DFT results

At the r2SCAN level, As substituting for S (site 2 of 3) in Cu2ZnSnS3Se (space group P1) (1 in 12) shows an a-axis length of 5.490 Å, a unit-cell edge length b of 5.492 Å, a lattice constant c of 6.754 Å, a mean dopant–neighbour distance over the 4 closest atoms of 2.406 Å and a relative change in volume per atom of 0.830 %. According to r2SCAN, Na2TaVSe4 (space group P-6m2, #187) has an a-axis length of 3.507 Å and a lattice constant c of 14.75 Å. At the r2SCAN level, Sc3Cu4Si2 (space group P-62m, #189) shows an a-axis length of 6.385 Å, a lattice constant c of 3.925 Å, a D_calc of 5.334 g/cm3, a mean NN distance of 2.523 Å and a shortest interatomic distance of 2.459 Å. According to r2SCAN, a lutetium atom occupying an yttrium lattice site (site 1 of 3) in Y7Rh3 (space group P63mc, #186) (1 out of 28) has an a-axis length of 9.803 Å, a lattice constant c of 6.228 Å, a mean dopant–neighbour distance over the 3 closest atoms of 2.757 Å and a relative change in volume per atom of -0.331 %. At the r2SCAN level, silver dicyanamide (space group Pnma, #62) shows an a-axis length of 16.05 Å, a unit-cell edge length b of 3.538 Å and a lattice constant c of 6.207 Å. When AgC2N3 (Pnma) is measured, a = 16.133, b = 3.612, c = 5.983 Å (diffraction, on the paper's own axes). According to r2SCAN, a cadmium atom occupying a silver lattice site in Ta8Ag (space group I4/mmm, #139) (1 out of 5) has an a-axis length of 9.708 Å, a lattice constant c of 3.439 Å, a mean dopant–neighbour distance over the 14 closest atoms of 3.076 Å and a relative change in volume per atom of 0.342 %. At the r2SCAN level, Ag2GaS3 (space group Cc) shows an a-axis length of 6.794 Å, a unit-cell edge length b of 12.16 Å, a lattice constant c of 6.684 Å, a D_calc of 4.812 g/cm3, a mean NN distance of 2.338 Å and a β (conventional cell) of 107.5 deg. According to r2SCAN, a silicon atom occupying an arsenic lattice site (6-fold site) in BaSrCdAs2 (space group Cmc21, #36) (1 out of 12) has an a-axis length of 4.560 Å, a unit-cell edge length b of 17.65 Å, a lattice constant c of 7.623 Å, a mean dopant–neighbour distance over the 6 closest atoms of 3.049 Å and a relative change in volume per atom of 0.112 %. At the PBEsol level, a lead atom occupying a tin lattice site in MgSnBi2 (space group I-42d, #122) (Pb doping level: 10%) shows an a-axis length of 6.737 Å, a lattice constant c of 13.21 Å, a mean dopant–neighbour distance over the 4 closest atoms of 2.987 Å and a relative change in volume per atom of 0.486 %. At the r2SCAN level, ordered Hf0.5Zr0.5AsS (space group C2, #5) shows an a-axis length of 6.258 Å, a unit-cell edge length b of 12.41 Å and a lattice constant c of 3.630 Å. At the r2SCAN level, Mn substituting for Ta in D022 TaAl3 (space group I4/mmm) (20% Mn) shows an a-axis length of 3.834 Å, a lattice constant c of 8.414 Å, a mean dopant–neighbour distance over the 12 closest atoms of 2.771 Å and a relative change in volume per atom of -1.179 %. According to r2SCAN+D3(BJ), ordered In0.75Ga0.25Se0.5S0.5 (space group Cm, #8) has an a-axis length of 11.26 Å, a unit-cell edge length b of 3.915 Å and a lattice constant c of 9.566 Å. At the r2SCAN+D3(BJ) level, Y2SiI2 (space group R-3m, #166) shows an a-axis length of 4.200 Å, a lattice constant c of 31.73 Å, a D_calc of 4.723 g/cm3, a mean NN distance of 2.985 Å and an average distance between Si and its 6 nearest neighbours of 2.878 Å. According to r2SCAN, Zr substituting for Ta in Ta2Pt9In (space group P4/mmm) (1 in 4) has an a-axis length of 3.994 Å, a lattice constant c of 11.99 Å, a mean dopant–neighbour distance over the 12 closest atoms of 2.824 Å and a relative change in volume per atom of 0.586 %. According to r2SCAN, V5RhSi2 (space group P-4m2) has an a-axis length of 4.643 Å and a lattice constant c of 4.729 Å. At the r2SCAN level, Ce2Ru2Al (space group Cmce, #64) shows an a-axis length of 5.883 Å, a unit-cell edge length b of 10.47 Å, a lattice constant c of 6.648 Å, a D_calc of 8.262 g/cm3, a mean NN distance of 2.584 Å and a shortest interatomic distance of 2.560 Å. As measured, it has a = 5.891, b = 9.96, c = 6.955 Å (polycrystal, X-ray diffraction, on the paper's own axes). At the r2SCAN level, ordered W0.75Mo0.25N (space group Pmn21, #31) shows an a-axis length of 5.749 Å, a unit-cell edge length b of 5.718 Å and a lattice constant c of 4.945 Å. At the HSE06 level, a bromine atom occupying an oxygen lattice site (next to 1 W) in wolframite-type magnesium tungstate (1 out of 16) shows an a-axis length of 4.898 Å, a unit-cell edge length b of 6.113 Å, a lattice constant c of 4.967 Å, an average distance from the impurity site to its closest neighbour of 2.494 Å and a relative change in volume per atom of 12.52 %. At the r2SCAN level, Ba2SbTe5 (space group I4mm, #107) shows an a-axis length of 8.353 Å and a lattice constant c of 8.819 Å. At the PBEsol level, TbZrSb (space group I4/mmm, #139) shows an a-axis length of 4.227 Å, a lattice constant c of 16.51 Å, a D_calc of 8.376 g/cm3, a mean NN distance of 3.034 Å and a shortest interatomic distance of 2.989 Å. Experiment gives it a = 4.251 Å (powder X-ray diffraction). According to r2SCAN+D3(BJ), ordered Mo0.75W0.25S2 (space group Imm2, #44) has an a-axis length of 3.169 Å, a unit-cell edge length b of 24.71 Å, a lattice constant c of 5.489 Å, a D_calc of 5.625 g/cm3, a mean NN distance of 2.400 Å and an average distance between S and its 3 nearest neighbours of 2.401 Å. At the r2SCAN level, Zr2Ru3NiSi3 (space group Amm2, #38) shows an a-axis length of 3.654 Å, a unit-cell edge length b of 10.91 Å, a lattice constant c of 6.686 Å, a D_calc of 7.831 g/cm3, a mean NN distance of 2.487 Å and an average distance between Si and its 9 nearest neighbours of 2.591 Å. At the HSE06 level, a sodium atom occupying a potassium lattice site in potassium hexafluorobromate (space group R-3m, #166) (1 out of 8) shows an a-axis length of 7.705 Å, a lattice constant c of 7.437 Å, a mean dopant–neighbour distance over the 12 closest atoms of 2.893 Å and a relative change in volume per atom of -1.275 %. At the r2SCAN level, a nickel atom occupying a gold lattice site (next to 1 Au, 4 Bi, 4 Cu and 1 Sn) in Au2Cu2SnBi (space group I4mm, #107) (1 out of 10) shows an a-axis length of 4.196 Å, a lattice constant c of 12.88 Å, a mean dopant–neighbour distance over the 10 closest atoms of 2.738 Å and a relative change in volume per atom of -1.394 %.